Calculated properties

According to r2SCAN+rVV10, Ta4Pd5Au (Cmmm) has an average volume per atom of 15.9 Å3/atom.
At the r2SCAN level, tetragonal Ta2WRu2 (No. 107) shows a formation energy from the elements of -0.11 eV/atom.
At the PBEsol level, monoclinic TlGaPBi (No. 9) shows an average volume per atom of 28.7 Å3/atom.
According to r2SCAN, triclinic Ga2Al2TeS3Se2 (No. 1) has a mean nearest-neighbour (NN) distance of tellurium for a coordination number of 2 of 2.610 Å.
According to r2SCAN, cubic Sr3InO (No. 221) (-2% biaxial strain in the (001) plane) has a lowest Γ-point phonon frequency excluding acoustic modes (imaginary reported as negative) of 83.83 cm-1.
According to PBEsol, trigonal Cd3HgBi4As4 (No. 156) has a bulk modulus B of 45 GPa.
At the r2SCAN level, tetragonal SrIrGa3 (No. 107) shows a c-axis resistivity–mean free path product of 18.74 10⁻¹⁶ Ω m².
According to HSE06, trigonal MgCdSSe (No. 156) (at 8 GPa) has a theoretical direct band gap of 2.712 eV.
At the HISS+SOC level, Sr2ScSbO6 (I4/m) shows a theoretical direct band gap of 6.664 eV.
According to rev-vdW-DF2, monoclinic CdZn2SSe2 (No. 8) (+1% uniaxial strain along [100]) has an average volume per atom of 24.2 Å3/atom.
According to PBEsol, HfSn2PtS8 (C2/m) (remark: without LO-TO splitting) has an ω_max(Γ) of 331 cm-1.
According to WC, rocksalt titanium(III) nitride (+1.2% biaxial strain in the (111) plane) has a theoretical bandgap of 0.00 eV. Experimentally, unstrained TiN (rock-salt (B1), Fm-3m) has a band gap of 0 eV (a metal, no gap).
At the r2SCAN level, Nb5Cr (Cmmm) shows a lowest Γ-point phonon frequency excluding acoustic modes (imaginary reported as negative) of 124.7 cm-1.
According to MACE-MPA-0 (machine-learned potential), cubic ScNiCuAl (No. 216) has a longitudinal acoustic velocity (polycrystalline average) of 5.600 km s⁻¹, a transverse sound velocity vt of the polycrystalline aggregate of 2.903 km s⁻¹ and a Debye temperature (elastic) of 397.2 K.
At the r2SCAN level, orthorhombic Mg3CdSe4 (No. 65) (on the lattice of Mg3ZnSe4) shows a theoretical direct band gap of 1.458 eV.
At the DD-RSH-CAM level, chalcopyrite-type zinc germanium diphosphide (+3.6% biaxial strain in the (001) plane) shows a theoretical bandgap of 1.56 eV. In experiments on unstrained ZnGeP2 (I-42d), the band gap is 2.2 eV.
According to r2SCAN, half-Heusler ZrIrAs has an average volume per atom of 19.2 Å3/atom.
According to r2SCAN, orthorhombic Hf2MoTl (No. 65) has a length of lattice vector a of 4.891 Å, a b-axis length of 4.895 Å, a cell length c of 6.750 Å, a volumetric mass density of 13.51 g/cm^3, a mean distance to the closest neighbouring atom of 2.923 Å and a mean nearest-neighbour (NN) distance of thallium for a coordination number of 14 of 3.231 Å.
At the r2SCAN level, FeIr5 (Cmmm) (+2.4% uniaxial strain along [100]) shows a length of lattice vector a of 3.927 Å, a b-axis length of 11.38 Å, a cell length c of 3.781 Å, a volumetric mass density of 19.98 g/cm^3, a mean distance to the closest neighbouring atom of 2.669 Å and a shortest Fe nearest-neighbour distance of 2.647 Å.
According to HSE06, thiogallate-type cadmium aluminum selenide has an average volume per atom of 26.2 Å3/atom. Experiment gives it a volume of 25.20 Å³/atom (diffraction).
At the r2SCAN level, HgTl2PbCl4 (C2/m) shows a volumetric mass density of 6.394 g/cm^3, a mean distance to the closest neighbouring atom of 3.008 Å, a length of lattice vector a of 13.54 Å, a b-axis length of 4.372 Å, a cell length c of 9.006 Å and a lattice parameter β (conventional cell) of 111.0 °.
According to PBEsol, rhombohedral Cu3In4 (No. 166) has a density of states N(E) averaged over approximately EF ± 0.2 eV of 0.324 states/eV per atom.
At the HISS level, rhombohedral Lu2AgC (No. 166) shows a theoretical bandgap of 0.00 eV.
At the PBEsol level, monoclinic Sr4MgAsP7 (No. 8) shows a transverse sound velocity vt of the polycrystalline aggregate of 3.004 km s⁻¹ and a Debye temperature (elastic) of 342.4 K.
At the r2SCAN level, rhombohedral Sr2AsCl (No. 166) shows a theoretical direct band gap of 1.751 eV.
According to SevenNet-0 (machine-learned potential), Ge5S2Se3 (R-3m) has a lowest Γ-point phonon frequency excluding acoustic modes (imaginary reported as negative) of -150.4 cm-1.
According to MS0, Ir2PdIn2Ga (I4mm) has a density of states N(E) averaged over approximately EF ± 0.4 eV of 0.245 states/eV per atom and an E_mix (ref. Ir2PdGa3 and Ir2PdIn3, both P4/mmm) of 35.94 meV atom⁻¹.
At the SevenNet-0 (machine-learned potential) level, tetragonal Zr3Mn2Pd (No. 123) shows an average volume per atom of 17.1 Å3/atom.
At the PBEsol+SOC level, tetragonal Ag2Cu (No. 139) shows a density of states N(E) averaged over approximately EF ± 0.2 eV of 0.287 states/eV per atom and a Fermi velocity averaged over the Fermi surface of 10.43 10⁵ m/s.
According to MACE-MPA-0+D3(BJ) (machine-learned potential), monoclinic Sr2ZrTiO6 (No. 12) (+0.8% biaxial strain in the (001) plane) has an average volume per atom of 13.2 Å3/atom.
At the r2SCAN level, orthorhombic Ti6Mn3TlIn2 (No. 65) shows a formation energy from the elements of -0.15 eV/atom.
At the LDA level, hexagonal TaN (tantalum(III) nitride) (No. 194) shows a density of states N(E) averaged over approximately EF ± 0.4 eV of 0.184 states/eV per atom.